TaSeS (space group Pm, monoclinic)
functional: LAK
D(E) averaged from about 0.4 eV below to about 0.4 eV above EF: 0.480 states/eV per atom

Mo2TaZrS8 (space group Pmm2, orthorhombic), (010) biaxial strain, ε = -1%
functional: HSE06
calculated E_gap: 0.00 eV

TiMgO3 (space group Cmcm, orthorhombic)
functional: AM05
effective mass of electrons: 1.12 mₑ

Sr4Ba2N3H3 (space group C2/m, monoclinic), (010) biaxial strain, ε = +1%
functional: PBEsol
strain-induced change in total energy: 0.972 meV per atom
⟨σ∥⟩ (tension positive): 0.775 GPa

La2NSF (space group C2/m, monoclinic)
functional: SG4
remark: doubtful: it includes the strain energy of another functional's geometry
enthalpy of formation: -2.42 eV/atom

LiRbTeBr4Cl2 (space group C2, monoclinic), lattice parameters set to CsLiTeBr4Cl2 values
functional: MACE-MPA-0+D3(BJ) (machine-learned potential)
G_Hill: 3.89 GPa
VRH-averaged elastic modulus E: 10.09 GPa
ν_VRH: 0.296
longitudinal sound speed in the polycrystalline material: 2.071 km/s
shear sound speed (polycrystalline): 1.115 km/s
Debye temperature derived from elastic moduli: 112.2 K

ordered Mg0.5Cd0.5Se (space group Amm2, orthorhombic), (100) biaxial strain, ε = -0.5%
functional: PET-OMat-S (machine-learned potential)
cell volume per atom: 29.7 Å^3/atom

ZrCrN2 (space group C2/m, monoclinic), 120° spiral magnetic order
functional: PBEsol
D(E) averaged from about 0.4 eV below to about 0.4 eV above EF: 0.487 states/eV per atom
maximum spin magnetic moment on a single atom: 2.042 μ_B
E − E(FM start): 132.8 meV per Cr atom

Cu2Ni7 (space group C2/m, monoclinic)
functional: BEEF-vdW
cell volume per atom: 11.3 Å^3/atom

C7H6P2 (space group P21, monoclinic)
functional: HSE06+D3
calculated E_gap: 3.06 eV

CuSrO2 (space group P4/mmm, tetragonal), lattice parameters set to SrAgO2 values
functional: PBEsol
Debye temperature derived from elastic moduli: 382.0 K

Ga5Pd (space group I4/mcm, tetragonal), +2.25% [110]/[001] shear strain
functional: r²SCAN
D(E) averaged from about 0.4 eV below to about 0.4 eV above EF: 0.236 states/eV per atom
strain-induced change in total energy: 0.966 meV per atom
shearing stress (τ): 0.782 GPa

B4N3Sb (space group Amm2)
functional: GFN1-xTB (tight binding)
D(E) averaged from about 0.2 eV below to about 0.2 eV above EF: 0.200 states/eV per atom

AlW2VC2 (space group P63/mmc, hexagonal)
functional: PET-OMat-S (machine-learned potential)
enthalpy of formation: -0.23 eV/atom

C12H36Cl12O6S6Tc3 (space group P-1, triclinic)
functional: r2SCAN+rVV10
maximum spin magnetic moment on a single atom: 2.239 μ_B

YBaSi4 (space group P6/mmm, hexagonal)
functional: WC
remark: doubtful: it includes the strain energy of another functional's geometry
enthalpy of formation: -0.50 eV/atom

V2ZrN (space group Cmmm, orthorhombic), under an applied pressure of 5 GPa
functional: r²SCAN
cell length a: 4.543 Å
lattice constant b: 7.975 Å
lattice parameter c: 2.881 Å
crystallographic density Dx: 6.591 g cm⁻³
average nearest-neighbour interatomic distance: 2.060 Å
shortest center-to-vertex distance in the Zr coordination polyhedron: 2.271 Å

HfCrNaTe4 (space group Cm, monoclinic), nonmagnetic calculation
functional: r²SCAN
cell volume per atom: 28.4 Å^3/atom

Sc3SnO (space group Pm-3m)
functional: LDA
enthalpy of formation: -1.79 eV/atom

Pb3Sb2O8 (space group C2/m, monoclinic), (001) biaxial strain, ε = +3%
functional: HLE17
calculated E_gap: 2.19 eV

rock salt InP (space group Fm-3m, cubic), under an applied pressure of 1 GPa
functional: HSE06
cell volume per atom: 20.3 Å^3/atom
measured: InP (F-43m) at ambient pressure: volume 25.27 Å³/atom (diffraction)

VZr5C6 (space group C2/m, monoclinic), (001) biaxial strain, ε = -2.25%
functional: MS-PBEl
D(E) averaged from about 0.4 eV below to about 0.4 eV above EF: 0.256 states/eV per atom

TlYbSe2 (space group P63/mmc)
functional: ωB97X
remark: 4f levels left out
calculated lowest direct band-gap energy E_dir: 6.785 eV

LiZrPtIn (space group P4/nmm)
functional: PBEsol
elastic stiffness constant C33: 166.2 GPa
elastic stiffness constant C44: 36.72 GPa
ν_VRH: 0.315
longitudinal sound speed in the polycrystalline material: 4.104 km/s
shear sound speed (polycrystalline): 2.134 km/s
Debye temperature derived from elastic moduli: 271.2 K

InAuNi (space group Imma, orthorhombic), ε = +1.6% along [010], all other strain components zero
functional: PBEsol
D(E) averaged from about 0.2 eV below to about 0.2 eV above EF: 0.455 states/eV per atom
strain-induced change in total energy: 1.694 meV per atom
applied uniaxial stress (σ > 0 for tension): 2.106 GPa

SrC4O4 (space group I41/amd, tetragonal)
functional: MACE-MPA-0 (machine-learned potential)
B0: 48 GPa

PdO2F2 (space group P-1, triclinic), under an applied pressure of 2 GPa
functional: evGW0@PBEsol
calculated lowest direct band-gap energy E_dir: 2.790 eV

Ga2Ru8TaZr5 (space group P2/m, monoclinic), (100) biaxial strain, ε = +2.4%
functional: HISS
D(E) averaged from about 0.4 eV below to about 0.4 eV above EF: 0.242 states/eV per atom

HfNa2Cs2Se4 (space group C222, orthorhombic)
functional: PBEsol
cell volume per atom: 36.3 Å^3/atom

ScVIr6 (space group P4/mmm), +1.5% shear strain between [100] and [001]
functional: PBEsol
calculated E_gap: 0.00 eV

GeP (space group Cmc21, orthorhombic), lattice parameters set to SiP values
functional: r2SCAN+D3(BJ)
hole effective mass (harmonic mean over directions): 0.630 mₑ

In5PdY3 (space group P-62m, hexagonal)
functional: PET-MAD-S 1.6 (machine-learned potential)
B0: 74 GPa